Formula, Symmetry, System, Theory, Remark, Result, measured
TiCo2PdSi8, P4/mmm, -, MACE-MPA-0 (machine-learned potential), -, modulus of rigidity (Hill average) 49.75 GPa; VRH Young's modulus 133.7 GPa; elastic constant C11 189.2 GPa; elastic constant C12 93.57 GPa; elastic constant C13 131.5 GPa; elastic constant C33 211.1 GPa, -
Mo3 N4 Zr1, "P2/m, No. 10", -, PET-MAD-S 1.6 (machine-learned potential), -, modulus of rigidity (Hill average) 172.1 GPa; VRH Young's modulus 427.8 GPa; Poisson's ratio νH in the Hill approximation 0.243; longitudinal acoustic velocity (polycrystalline average) 7.702 km s⁻¹; shear sound speed (polycrystalline) 4.486 km s⁻¹; Debye temperature (elastic) 675.2 K, -
Fe3 Mn1 Ni12, "P4/mmm, No. 123", -, MEAM (force field), -, modulus of rigidity (Hill average) 88.08 GPa; VRH Young's modulus 227.7 GPa; elastic constant C11 271.8 GPa; elastic constant C12 137.8 GPa; elastic constant C13 138.1 GPa; elastic constant C33 273.8 GPa, -
Bi1 Li2 S4 Sc1, "C2/m, No. 12", -, PET-MAD-S 1.6+D3(BJ) (machine-learned potential), -, modulus of rigidity (Hill average) 33.39 GPa; VRH Young's modulus 82.17 GPa; Poisson's ratio νH in the Hill approximation 0.231; longitudinal acoustic velocity (polycrystalline average) 4.722 km s⁻¹; shear sound speed (polycrystalline) 2.794 km s⁻¹; Debye temperature (elastic) 344.0 K, -
FePd, Pm-3m, -, EAM (force field), not the ground state, modulus of rigidity (Hill average) 42.67 GPa; VRH Young's modulus 118.1 GPa; elastic constant C11 186.6 GPa; elastic constant C12 162.0 GPa; elastic constant C44 91.27 GPa, -
ZnS (zinc sulfide), "P63/mmc, No. 194", -, DFT-LDA, -, "modulus of rigidity (Hill average) 27.53 GPa; VRH Young's modulus 76.18 GPa; E − E(P63mc, form 1) 206.9 meV atom⁻¹", "ZnS (phase not stated): Young's modulus = 74.5 GPa; ZnS (sphalerite, F-43m): shear modulus = 32.3 GPa (isotropic polycrystal average)"
rock-salt ZrN, Fm-3m, -, PET-OMat-S (machine-learned potential), -, modulus of rigidity (Hill average) 129.1 GPa; VRH Young's modulus 328.1 GPa; elastic constant C11 485.2 GPa; elastic constant C12 115.6 GPa; elastic constant C44 101.2 GPa; Poisson's ratio νH in the Hill approximation 0.271, "shear modulus = 157 GPa (cubic rocksalt), Young's modulus = 495 GPa (fcc), C11 = 471 GPa (295 K, neutron scattering), C12 = 88 GPa (295 K, neutron scattering), C44 = 138 GPa (295 K, neutron scattering), Poisson's ratio = 0.25"
Hf1 N4 Nb2 Ta1, "P3m1, No. 156", "P3m1 ordered phase, 10% dissimilar pairs", PET-OMat-S (machine-learned potential), -, modulus of rigidity (Hill average) 163.7 GPa; VRH Young's modulus 418.5 GPa; highest zone-center phonon frequency of the computed cell 654.0 cm-1; total energy with respect to the P-6m2 configuration with 40% unlike-atom pairs 2.509 meV atom⁻¹, -
Al1 Bi1 Ga1 P1, "Pmm2, No. 25", -, SevenNet-0 (machine-learned potential), doubtful: it relaxed to a cell whose proportions differ from the given one's by over 8%, modulus of rigidity (Hill average) 12.85 GPa; VRH Young's modulus 35.25 GPa; Poisson's ratio νH in the Hill approximation 0.371; longitudinal acoustic velocity (polycrystalline average) 3.459 km s⁻¹; shear sound speed (polycrystalline) 1.564 km s⁻¹; Debye temperature (elastic) 175.9 K, -
Hf3 Si4 Zr1, "Cmc21, No. 36", -, MACE-MPA-0 (machine-learned potential), -, modulus of rigidity (Hill average) 104.1 GPa; VRH Young's modulus 255.9 GPa; Poisson's ratio νH in the Hill approximation 0.229; longitudinal acoustic velocity (polycrystalline average) 5.755 km s⁻¹; shear sound speed (polycrystalline) 3.412 km s⁻¹; Debye temperature (elastic) 436.2 K, -
Ge1 Mo1 Si1, "I4mm, No. 107", -, PET-OMat-S (machine-learned potential), -, modulus of rigidity (Hill average) 140.8 GPa; VRH Young's modulus 333.1 GPa; elastic constant C11 325.4 GPa; elastic constant C12 112.5 GPa; elastic constant C13 81.18 GPa; elastic constant C33 376.8 GPa, -
As3 In8 P5, "Pm, No. 6", -, SevenNet-l3i5 (machine-learned potential), -, modulus of rigidity (Hill average) 28.38 GPa; VRH Young's modulus 72.30 GPa, -
As1 Cd3 Sb1, "Cmme, No. 67", -, PET-MAD-S 1.6 (machine-learned potential), -, modulus of rigidity (Hill average) 12.31 GPa; VRH Young's modulus 33.82 GPa, -
PbAl2HfO6, P4/mmm, -, MACE-MPA-0 (machine-learned potential), -, modulus of rigidity (Hill average) 102.3 GPa; VRH Young's modulus 255.6 GPa; elastic constant C11 286.6 GPa; elastic constant C12 143.2 GPa; elastic constant C13 105.7 GPa; elastic constant C33 254.3 GPa, -
Cd2 Se1 Te1, "P-4m2, No. 115", -, MACE-MPA-0 (machine-learned potential), -, modulus of rigidity (Hill average) 12.67 GPa; VRH Young's modulus 34.02 GPa; energy relative to the P3m1 phase 1.68 meV atom⁻¹; Poisson's ratio νH in the Hill approximation 0.343; longitudinal acoustic velocity (polycrystalline average) 3.138 km s⁻¹; shear sound speed (polycrystalline) 1.536 km s⁻¹, -
Ge1 Hg1 N2, "P3m1, No. 156", -, PET-MAD-S 1.6 (machine-learned potential), -, modulus of rigidity (Hill average) 53.05 GPa; VRH Young's modulus 139.9 GPa; elastic constant C11 169.4 GPa; elastic constant C12 82.01 GPa; elastic constant C13 94.09 GPa; elastic constant C33 338.6 GPa, -
WZ gallium arsenide, -, -, DFT-LDA, -, modulus of rigidity (Hill average) 43.75 GPa; VRH Young's modulus 110.1 GPa; elastic constant C11 140.6 GPa; elastic constant C12 50.91 GPa; elastic constant C13 34.44 GPa, "GaAs (phase not stated): shear modulus = 46.6 GPa (isotropic average); GaAs (zincblende, F-43m): Young's modulus = 120.4 GPa (isotropic polycrystal average)"
Hg1 Pb1 S1 Te1, "R3m, No. 160", -, MACE-MPA-0 (machine-learned potential), doubtful: it relaxed to a cell whose proportions differ from the given one's by over 8%, modulus of rigidity (Hill average) 3.94 GPa; VRH Young's modulus 10.93 GPa; elastic constant C11 50.20 GPa; elastic constant C12 44.27 GPa; elastic constant C13 14.86 GPa; elastic constant C33 6.57 GPa, -
N2 O1 Si1 Sn1, "Cc, No. 9", -, DFT (PBEsol), -, modulus of rigidity (Hill average) 48.54 GPa; VRH Young's modulus 118.2 GPa; Poisson's ratio νH in the Hill approximation 0.217; longitudinal acoustic velocity (polycrystalline average) 5.619 km s⁻¹; shear sound speed (polycrystalline) 3.378 km s⁻¹, -
1T-SnSe2, P-3m1, -, optB88-vdW, -, modulus of rigidity (Hill average) 17.04 GPa; VRH Young's modulus 43.34 GPa; elastic constant C11 93.78 GPa; elastic constant C12 26.04 GPa; elastic constant C13 17.68 GPa, -
In4 P3 Sb1, "Amm2, No. 38", -, DFT (PBE), -, modulus of rigidity (Hill average) 26.49 GPa; VRH Young's modulus 67.79 GPa; Poisson's ratio νH in the Hill approximation 0.280; Vickers hardness HV from an empirical formula 4.000 GPa; longitudinal acoustic velocity (polycrystalline average) 4.223 km s⁻¹; shear sound speed (polycrystalline) 2.336 km s⁻¹, -
MgAlCH, "P4/mmm, No. 123", -, SevenNet-0 (machine-learned potential), doubtful: it relaxed to a cell whose proportions differ from the given one's by over 8%, modulus of rigidity (Hill average) 86.79 GPa; VRH Young's modulus 223.0 GPa; elastic constant C11 367.5 GPa; elastic constant C12 130.1 GPa; elastic constant C13 77.98 GPa; elastic constant C33 275.9 GPa, -
ScInN2, C2/m, -, PET-OMAD-S (machine-learned potential), -, modulus of rigidity (Hill average) 111.7 GPa; VRH Young's modulus 277.8 GPa; Poisson's ratio νH in the Hill approximation 0.244; longitudinal acoustic velocity (polycrystalline average) 7.092 km s⁻¹; shear sound speed (polycrystalline) 4.128 km s⁻¹; Debye temperature (elastic) 597.3 K, -
Au1 K1 Li2 O2, "Ama2, No. 40", -, MACE-MPA-0 (machine-learned potential), -, modulus of rigidity (Hill average) 6.46 GPa; VRH Young's modulus 17.94 GPa; highest zone-center phonon frequency of the computed cell 781.1 cm-1; relative energy vs. I4mm ordering 128.2 meV atom⁻¹, -